r2SCAN meta-GGA predicts that La2TiMnO6 in Fm-3m (remark: doubtful: it includes the strain energy of another functional's geometry) has an energy of formation of -3.20 eV per atom.
r2SCAN meta-GGA gives KCo3F10 in Pma2 a net moment of 0.00 μB per atom.
DFT (PBE) predicts that HgZnSTe in R3m (remark: without LO-TO splitting) has a top optical phonon of 276 cm⁻¹.
WC predicts that tetragonal rutile tin(IV) oxide (at 4 GPa) has a calculated smallest direct gap of 1.064 eV. When SnO2 (tetragonal, P42/mnm) at ambient pressure is measured, the band gap is 3.54 eV (300 K).
GLLB-SC predicts that CSi9 in I-4 has a hole mass (harmonic mean over directions) of 0.371 m_e.
DFT (PBEsol) gives CdHg4S5 in R3m (-0.8% biaxial strain in the (0001) plane) a lattice constant a of 4.117 Å, a lattice constant c of 51.13 Å, a density of 7.137 g/cm³, a mean distance to the nearest neighbour of 2.530 Å, a shortest distance from S to its first shell of neighbours of 2.520 Å and a longest distance from S to its first shell of neighbours of 2.538 Å.
PBE+D3(BJ) predicts that zinc monoselenide (ZnSe) in Fm-3m has a volume of 18.4 Å³ per atom. When ZnSe (F-43m) is measured, the volume is 22.76 Å³/atom (diffraction).
DFT (PBEsol) predicts that WMo2NbSe8 in P-6m2 (remark: doubtful: it includes the strain energy of another functional's geometry) has an energy of formation of -0.71 eV per atom.
DFT-LDA gives Ge4SSe3 in Pm (-0.5% uniaxial strain along [001]) (remark: doubtful) a hole mass (harmonic mean over directions) of 0.476 m_e.
r2SCAN meta-GGA predicts that In2Ga2AlN5 in I-4m2 has a hole mass (harmonic mean over directions) of 0.327 m_e.
optB88-vdW gives Pb3ZrTi2O9 in Pm (remark: doubtful) a mean electron mass of 1.04 electron masses.
r2SCAN meta-GGA predicts that rock-salt cadmium(II) telluride (-0.75% uniaxial strain along [110]) has a density of 7.095 g/cm³, a mean distance to the nearest neighbour of 3.036 Å, a shortest distance from Cd to its first shell of neighbours of 3.036 Å, a longest distance from Cd to its first shell of neighbours of 3.047 Å and a mean transverse strain of 0.252 %. Measurements on unstrained CdTe (cubic, F-43m) find a density of 5.86 g/cm³.
r2SCAN meta-GGA predicts that Co in Fm-3m has a net moment of 1.82 μB per atom. Experimentally, it has a saturation moment per atom of 1.7 μB (fcc, bulk phase value).
PBE+D3(BJ) gives vanadous chloride (VCl2) in C2/m (-2% biaxial strain in the (001) plane) a volume of 19.7 Å³ per atom.
DFT (PBE) gives rock-salt titanium(III) nitride (+2% biaxial strain in the (001) plane) a volume of 9.9 Å³ per atom. When unstrained TiN (Fm-3m) is measured, the volume is 9.51 Å³/atom (diffraction).
PW91 gives Si2GeSn in P3m1 (+2% biaxial strain in the (0001) plane) a lowest optical phonon at the zone centre (negative if imaginary) of 58.00 cm⁻¹.